DFT results

[LDA] zinc monoselenide (remark: without LO-TO splitting): maximum zone-center phonon frequency (no LO-TO splitting) = 218 cm^-1; vs measured: highest zone-centre phonon = 205 cm⁻¹ (zinc blende, powder, 300 K, Raman scattering)
[r2SCAN+rVV10] orthorhombic potassium tetrathioantimonate (remark: without LO-TO splitting): maximum zone-center phonon frequency (no LO-TO splitting) = 377 cm^-1; vs measured: highest zone-centre phonon = 390 cm⁻¹ (powder, Raman)
[AM05] C15 Pt2Nd: formation energy from the elements = -1.03 eV/atom; vs measured: formation enthalpy = -293.8 kJ/mol (powder, direct synthesis calorimetry)
[LDA] uvarovite (Cr2Ca3Si3O12): formation energy from the elements = -3.10 eV/atom; vs measured: formation enthalpy = -6034.6 kJ/mol (uvarovite, 298 K)
[HSEsol] monoclinic diantimony pentoxide [C2/c, no. 15]: unit-cell parameter a = 12.581 angstrom, lattice parameter b = 4.755 angstrom, cell length c = 5.403 angstrom, interaxial angle β = 103.82 °; vs measured: a = 12.65, b = 4.78, c = 5.42 Å (powder, X-ray diffraction, on the paper's own axes)
[vdW-DF3-opt2] ZrB12 [Fm-3m]: formation energy from the elements = -0.24 eV/atom
[revPBE] orthorhombic tantalum nickel sulfide [Cmcm, no. 63] (remark: it relaxed far from the starting structure): unit-cell parameter a = 3.455 angstrom, lattice parameter b = 17.326 angstrom, cell length c = 15.297 angstrom; vs measured: a = 3.415, b = 12.146, c = 15.097 Å (orthorhombic, earlier experimental structure determination, on the paper's own axes)
[optB88-vdW] LaNi [Cmcm]: formation energy from the elements = -0.40 eV/atom; vs measured: formation enthalpy = -49.6 kJ/mol (CrB type)
[rVV10] tetragonal strontium iron arsenide [I4/mmm, no. 139] (remark: the same as without the splitting, since it is a metal in rVV10): highest zone-center phonon frequency with LO-TO splitting = 273 cm^-1
[r²SCAN] monoclinic auric chloride [P2_1/c, no. 14]: formation energy from the elements = -0.42 eV/atom; vs measured: formation enthalpy = -28.3 kcal/mol (298 K)
[revPBE] hexagonal Lu5Si3 [P6_3/mcm, no. 193]: formation energy from the elements = -0.68 eV/atom
[revTPSS] NdN [Fm-3m]: V/N = 17.0 Å³ per atom; vs measured: volume = 16.90 Å³/atom (diffraction)
[r2SCAN0, Reuss's bound, as under hydrostatic pressure] orthorhombic europium manganite: K_0 = 166 GPa; vs measured: bulk modulus = 170 GPa (orthorhombic perovskite, 300 K, synchrotron powder XRD in diamond anvil cell)
[MS2] Ti2AlN [P63/mmc]: second-order elastic constant C33 = 309 GPa, second-order elastic constant C44 = 140 GPa, second-order elastic constant C66 = 134 GPa
[BLYP] CaTi2O4-type magnesium chromite: K_0 = 172 GPa; vs measured: bulk modulus = 185.4 GPa (with its pressure derivative fixed at 4, by x-ray diffraction under pressure)
[r2SCANh] Y-caesium tin iodide: formation energy from the elements = -1.08 eV/atom
[revPBE+D3] rhombohedral thallium arsenic selenide [R3m, no. 160]: second-order elastic constant C33 = 35.5 GPa, second-order elastic constant C44 = 8.9 GPa, second-order elastic constant C66 = 11.5 GPa; vs measured: C33 = 37.2 GPa (acoustic velocity), C44 = 8.15 GPa (acoustic velocity)
[LDA] pyrophanite (MnTiO3) [R-3]: computed E_g (direct) = 0.92 eV
[r²SCAN] cubic Ru4LaP12 [Im-3, no. 204]: unit-cell parameter a = 8.085 angstrom; vs measured: a = 8.06 Å (filled skutterudite)
[HSE06+D3] Heusler SnNiCu2: formation energy from the elements = -0.07 eV/atom; vs measured: SnNiCu2 (alloy, Fm-3m): formation enthalpy = -56.39 kJ/mol (298 K, tin solution drop calorimetry)
[r2SCAN+rVV10] rhombohedral nickel subsulphide [R32, no. 155]: magnetic moment per atom = 0.00 μB per atom
[vdW-DF3-opt2] orthorhombic BaBr2 [Pnma]: unit-cell parameter a = 8.199 angstrom, lattice parameter b = 4.911 angstrom, cell length c = 9.899 angstrom; vs measured: a = 8.276, b = 4.956, c = 9.919 Å (quoted from Brackett et al., on the paper's own axes)
[LDA] Heusler SnMnRh2 (remark: in its own antiferromagnetic order): magnetic moment per atom = 0.00 μB per atom; vs measured: saturation moment per atom = 0.775 μB (Heusler, 5 K)
[HSEsol] rhombohedral Sn2Na3ClF6 [R-3c, no. 167]: computed band-gap energy = 4.13 eV; vs measured: band gap = 3.88 eV (UV-vis-NIR diffuse reflectance)